Simulation summary

At the a Pourbaix diagram (r2SCAN, with tabulated energies of ions and oxides) level, lutetium tungstate (Lu2W3O12) [P-42_1m] (pH: 7) shows a driving force to decompose in water at pH 7 and 1.23 V of 0.06 eV per atom, a share of its atoms other than O and H that dissolve or leave as gas at pH 7 and 1.23 V of 100 % and a volume of the solids with oxygen that it turns into at pH 7 and 1.23 V, over its own of 0.0.

According to r2SCAN, with independent particles, In3Bi2O8 [C2/m] has a film's extinction coefficient k at 248 nm of 0.79 and a film's refractive index n at 248 nm of 2.41.

At the r²SCAN level, Nb2Ta4C5 [R-3m] shows a spin polarisation of the current, negative for the minority spin of 0.00 %, a lowest plasma frequency of any direction of 3.06 eV, a highest plasma frequency of any direction of 4.76 eV, a resistivity times mean free path of 16.5 10⁻¹⁶ Ω m², a resistivity times mean free path, along the best axis of 13.4 10⁻¹⁶ Ω m² and a resistivity times mean free path, along the worst axis of 30.1 10⁻¹⁶ Ω m².

At the r²SCAN level, Hf5Ga2In2O16 [C2/m] shows a net moment of 0.00 μB per atom.